{"formula": "413 MAX phase AlTi4N3", "xc": "r²SCAN+D4", "bulk modulus B0 [GPa]": 216, "experiment": "bulk modulus = 216 GPa (MAX phase)"}
{"formula": "rock-salt RbBr", "sg": "Fm-3m", "xc": "HSEsol", "bulk modulus B0 [GPa]": 14, "experiment": "bulk modulus = 13.4 GPa (single crystal, 300 K, derived from single-crystal elastic constants)"}
{"formula": "perovskite SmScO3", "xc": "r²SCAN+D3", "bulk modulus B0 [GPa]": 181}
{"formula": "gadolinium vanadium oxide (GdVO4)", "sg": "I4_1/amd, no. 141", "xc": "PET-OMat, Reuss's bound at 300 K, on a structure that the potential relaxed and DFT didn't", "bulk modulus B0 [GPa]": 114, "experiment": "bulk modulus = 114.6 GPa (powder, ultrasonic measurements)"}
{"formula": "calcium tungsten oxide (CaWO4)", "sg": "I4_1/a, no. 88", "xc": "DFT-r2SCAN", "bulk modulus B0 [GPa]": 84, "experiment": "bulk modulus = 74 GPa (scheelite, powder, ADXRD in diamond-anvil cell)"}
{"formula": "zinc-blende AlSb", "xc": "DFT-r2SCAN", "bulk modulus B0 [GPa]": 56, "experiment": "bulk modulus = 58.2 GPa"}
{"formula": "alunite (KAl3(SO4)2(OH)6)", "xc": "vdW-DF3-opt2, Reuss's bound, as under hydrostatic pressure", "bulk modulus B0 [GPa]": 61}
{"formula": "Li2B4O7", "sg": "I41cd", "xc": "r²SCAN+D4, Reuss's bound, as under hydrostatic pressure", "bulk modulus B0 [GPa]": 40}
{"formula": "wurtzite BeO", "sg": "P63mc", "xc": "r²SCAN, Reuss's bound at 300 K", "bulk modulus B0 [GPa]": 215, "experiment": "bulk modulus = 249 GPa (wurtzite (B4), 300 K, ultrasonic)"}
{"formula": "MnAl2O4 spinel", "sg": "Fd-3m", "xc": "revPBE", "bulk modulus B0 [GPa]": 171, "experiment": "bulk modulus = 200 GPa (single crystal, Brillouin scattering)"}
{"formula": "hcp Cd", "xc": "optB88-vdW", "bulk modulus B0 [GPa]": 43, "experiment": "bulk modulus = 45 GPa"}
{"formula": "zinc-blende CdSe", "sg": "F-43m, no. 216", "xc": "vdW-DF2", "bulk modulus B0 [GPa]": 38, "experiment": "CdSe (wurtzite, P63mc): bulk modulus = 53 GPa"}